NaLi3Sr2Te4 in Cm by PET-MAD-S 1.6 (machine-learned potential) → heat of formation -1.53 eV atom⁻¹
HgMnS2 in Pmc21 by DFT-PBEsol (remark: not the ground state) → magnetization M 1.25 μ_B/atom
ZnNiLa2 in Amm2 by SevenNet-l3i5 (machine-learned potential) (remark: doubtful: it relaxed to a cell whose proportions differ from the given one's by over 8%) → bulk modulus K 52 GPa
Ti2Pd3Ag in P4mm by DFT-PBEsol → ρλ figure of merit for c-axis transport 33.30 10⁻¹⁶ Ω m²
SnPdF6 in R-3, biaxially strained by +1.5% in the (0001) plane by DFT-r2SCAN (remark: doubtful: two programs disagree under PBEsol) → atomic volume 14.9 Å³ per atom
Fe3InSn2 in P6/mmm by DFT-HSE06 (remark: not the ground state) → D(E) averaged from about 0.2 eV below to about 0.2 eV above EF 0.362 states/eV per atom, spin polarization near EF -11.28 %, largest atomic spin magnetic moment 2.970 Bohr magnetons
In4SnTe7 in P-3m1 by r2SCAN+rVV10 → D(E) averaged from about 0.4 eV below to about 0.4 eV above EF 0.291 states/eV per atom
ZnAu2SiS4 in Pmn21 by DFT-r2SCAN → heat of formation -0.45 eV atom⁻¹
ordered In1.5Ga0.5STe2 in P1 by DFT-r2SCAN → density 4.941 g/cm^3, mean nearest-neighbour distance 2.495 Å, unit cell dimension a 7.299 Å, lattice constant b 7.328 Å, lattice parameter c 8.255 Å, average In nearest-neighbor distance 2.420 Å
RbBiOTe in R3m by DFT-r2SCAN → density 6.685 g/cm^3, mean nearest-neighbour distance 2.783 Å, unit cell dimension a 4.040 Å, lattice parameter c 23.10 Å, mean bond length between the O site and its 3 nearest neighbours 2.572 Å
β-gallium selenide, biaxially strained by +2% in the (10-10) plane by HSE06+D3 → theoretical min. direct gap 1.901 eV [experimental value: unstrained GaSe (P63/mmc): smallest direct gap 1.97 eV (powder, diffuse reflectance)]
Pt2Cu3 in R-3m by SevenNet-l3i5 (machine-learned potential) → Voigt–Reuss–Hill shear modulus 61.08 GPa, VRH Young's modulus 165.3 GPa, C11 309.4 GPa, C12 160.0 GPa, C13 122.1 GPa, C33 274.1 GPa
Cu2CdSiSTe3 in Cm by DFT-r2SCAN → theoretical E_gap 0.75 eV
SrNiAuAg in R3m by MACE-MPA-0 (machine-learned potential) → C44 12.96 GPa, Poisson's ratio (Voigt–Reuss–Hill average) 0.311, aggregate compressional wave velocity VP 3.062 km/s, transverse elastic wave velocity in the polycrystal 1.602 km/s, ΘD (elastic) 186.7 K
ordered Rb0.5Na0.5IO3 in Pm by DFT-HSE06 → density 3.955 g/cm^3, mean nearest-neighbour distance 1.974 Å, unit cell dimension a 4.619 Å, lattice constant b 6.265 Å, lattice parameter c 6.685 Å, lattice parameter β (conventional cell) 95.92 °
ordered In0.5Ga1.5PBi in Amm2 by DFT-HSE06 → theoretical E_gap 0.00 eV
MgK2Cl2I2 in I4/mmm by SevenNet-0 (machine-learned potential) → C44 5.68 GPa, Poisson's ratio (Voigt–Reuss–Hill average) 0.304, aggregate compressional wave velocity VP 3.114 km/s, transverse elastic wave velocity in the polycrystal 1.654 km/s, ΘD (elastic) 170.9 K
Ga2ZnAuLa in I-4m2 by DFT-PBEsol → resistivity ρ at 300 K 17.1 μΩ-cm
MoNb2O8 in P1 by DFT-PBEsol → transverse elastic wave velocity in the polycrystal 3.515 km/s, ΘD (elastic) 487.7 K
CsScGeBr3Cl3 in P1 by LC-ωPBE → theoretical E_gap 9.16 eV
F (fluorine) in R-3m, at 3 GPa by rVV10 → atomic volume 11.5 Å³ per atom
I-copper tungsten sulfide by rVV10 → theoretical E_gap 1.40 eV [experimental value: band gap 2.1 eV (powder, diffuse reflectance)]
In2Ni3Ge in P6/mmm, biaxially strained by -2.4% in the (11-20) plane by DFT-r2SCAN (remark: without LO-TO splitting) → highest-frequency Γ mode without LO–TO splitting 314 cm^-1
NbPtCu4 in F-43m, +1.6% biaxial strain in the (110) plane by DFT-HSE06 → D(E) averaged from about 0.2 eV below to about 0.2 eV above EF 0.434 states/eV per atom, E_strained − E_unstrained 6.436 meV atom⁻¹, mean in-plane stress σ∥ (positive = tensile) 4.815 GPa
Cd2Mg2Ca in I4/mmm by PET-OMat-S (machine-learned potential) → heat of formation -0.19 eV atom⁻¹
Cu3Au-type SnNi3, biaxially strained by +3% in the (001) plane by DFT-HSE06 → theoretical E_gap 0.00 eV [experimental value: unstrained SnNi3 (P63/mmc): band gap 0 eV (metallic, no gap)]
In4As3Bi in P-43m by DFT-PBEsol (remark: without LO-TO splitting) → highest-frequency Γ mode without LO–TO splitting 198 cm^-1
CuMgBa in P-6m2 by DFT-r2SCAN → heat of formation 0.07 eV atom⁻¹
Cd3HgSSe3 in Pm by DFT-HSE06 → heat of formation -0.62 eV atom⁻¹
ordered Hf0.5Zr1.5Cu in P4mm by mBEEF → heat of formation -0.17 eV atom⁻¹
Al9ScZr2 in P-3m1 by DFT-r2SCAN → atomic volume 17.0 Å³ per atom
V2W in P-3m1 by PET-MAD-S 1.6 (machine-learned potential) (remark: without LO-TO splitting) → highest-frequency Γ mode without LO–TO splitting 246 cm^-1